Simulation summary

[DFT-LDA] Cu2MnSn [Fm-3m], spins tetrahedral: highest spin magnetic moment among all atomic sites = 3.273 Bohr magnetons [experimental value: Cu2MnSn (Heusler, Fm-3m): ordered moment = 4.1 μB (for Mn)]
[GGA-PBEsol] orthorhombic AgC2N3 [Pnma], under an applied pressure of 4 GPa: volume = 12.3 Å^3/atom [experimental value: AgC2N3 (Pnma) at ambient pressure: volume = 14.53 Å³/atom (diffraction)]